We ran SevenNet-0+D3(BJ) (machine-learned potential) on trigonal HfO9Pb3Zr2 (P3m1) (remark: without LO-TO splitting) and found that its highest optical phonon frequency at Γ is 774 cm⁻¹.
When orthorhombic AgSbTe2 (Pnma) is calculated with DFT (PBEsol), the volume per atom is 31 Å^3/atom. Measurements on AgSbTe2 (P4/mmm) find a volume of 27.91 Å³/atom (293 K, diffraction).
When hexagonal CuLiZn2 (P6_3/mmc) is calculated with HSE06 hybrid DFT (remark: doubtful: it includes the strain energy of another functional's geometry), the formation energy per atom is 0.0 eV per atom.
We ran r2SCAN meta-GGA on monoclinic ordered Mg0.25Cd0.25Zn0.5S (Cm) (+2.4% equibiaxial strain in (001), other strain components zero) and found that its total energy per atom referenced to zero strain is 11.29 meV per atom and its average of the two in-plane principal stresses (tension taken as positive) is 3.305 GPa.
We ran DFT-LDA on tetragonal CoFeGe2Sc (I-4m2) and found that its electronic DOS in a window of about ±0.2 eV centered on the Fermi energy is 0.611 states/eV per atom, its G_VRH is 72.66 GPa, its Young's modulus (Voigt–Reuss–Hill average) is 189.5 GPa, its elastic stiffness coefficient c11 is 237.1 GPa, its elastic stiffness coefficient c12 is 119.7 GPa and its elastic stiffness coefficient c13 is 118.7 GPa.
When trigonal NbO6SbSr (P312) is calculated with WC, the volume per atom is 14 Å^3/atom.
When tetragonal AgAlO4Si (I-4) is calculated with optB86b-vdW, the formation energy per atom is -2.4 eV per atom.
We ran DFT (PBEsol) on orthorhombic Al6AsP5 (C222) (at 1 gigapascals) (remark: without LO-TO splitting) and found that its highest optical phonon frequency at Γ is 447 cm⁻¹.